Computed values

crystal & space group & method & atomic volume [A^3/atom] & experiment \\
\hline
Mn$_{6}$Ga$_{2}$Ge & C2/m, #12 & r2SCAN & 14.0 & - \\
LaCu$_{3}$O$_{6}$ & P-1, #2 & r2SCAN & 12.3 & - \\
Fe3GeO6 & Cm & r²SCAN+U & 11.2 & - \\
RbNaCoMnSe$_{3}$ & P2$_{1}$/c, #14 & r2SCAN & 26.1 & - \\
KMgZnSbTe & Pnma, #62 & HSE06+D3 & 28.4 & - \\
Sr$_{2}$Y$_{2}$CP$_{2}$ & P4mm, #99 & r2SCAN & 28.5 & - \\
Re & R-3c & r2SCAN & 15.1 & Re (P63/mmc): volume = 14.71 Å³/atom (diffraction) \\
MgV$_{2}$B$_{6}$ & P6$_{3}$/mmc, #194 & PBEsol & 8.0 & - \\
MgMn$_{4}$Ge$_{3}$ & P6$_{3}$/mmc, #194 & r2SCAN & 15.2 & - \\
La2TiAu4O2 & Cmcm & r2SCAN & 19.0 & - \\
V6Mo3C8 & P63/mcm & r2SCAN & 10.0 & - \\
LaAl$_{4}$Si$_{3}$ & P-1, #2 & r2SCAN & 20.7 & - \\
MnBi & P4/nmm & r²SCAN+rVV10 & 28.5 & MnBi (P63/mmc): volume = 24.50 Å³/atom (diffraction) \\
NiTeSe$_{5}$ & P2$_{1}$, #4 & r²SCAN+rVV10 & 24.8 & - \\
TaWMn$_{4}$AlSn & R3m, #160 & r2SCAN & 15.3 & - \\
LiNiO$_{2}$ & I4$_{1}$/amd, #141 & r²SCAN+U & 8.3 & - \\